InTaF8 (C2) by r²SCAN+rVV10 → calculated band gap 5.07 eV
Fe₂Al₃ (I4/mmm, tetragonal) by r²SCAN → density 5.15 g/cm³, cohesive energy 4.22 eV/atom, states at Fermi level 0.543 per eV per atom
Au₂TaF₃ (C2/c, monoclinic) by r²SCAN → energy of formation -2.03 eV/atom
HfMoRu (P4mm, tetragonal) by r²SCAN → energy of formation -0.56 eV/atom
Bi2Se3 (P21/m) by r²SCAN+rVV10 → bulk modulus 27 GPa; vs lab value: Bi2Se3 (rhombohedral tetradymite, R-3m): bulk modulus = 53 GPa (300 K, high-pressure powder XRD)
CmSI (R3̄m, rhombohedral) by r²SCAN+rVV10 → bulk modulus 26 GPa
Zr₆SnSi₂ (P4/ncc, tetragonal) by r²SCAN → net moment 0.00 μB/atom
PbSc2O2 (I4/mmm) by r²SCAN → net moment 0.00 μB/atom
Ti₂Mn₃CoGa₂ (Pn3̄m, cubic) by r²SCAN → density 7.02 g/cm³, energy above competing phases 68 meV/atom, cohesive energy 3.98 eV/atom, states at Fermi level 0.55 per eV per atom
Ca₂(C₂O₄)(O₂) (C2/m, monoclinic) by an optimally tuned hybrid → calculated band gap 5.64 eV
ZnRu2O5 (P63/mmc) by r²SCAN → volume 11.9 Å³/atom
Pb2RhOsO6 (C2/m) by HSE → calculated least direct gap 1.30 eV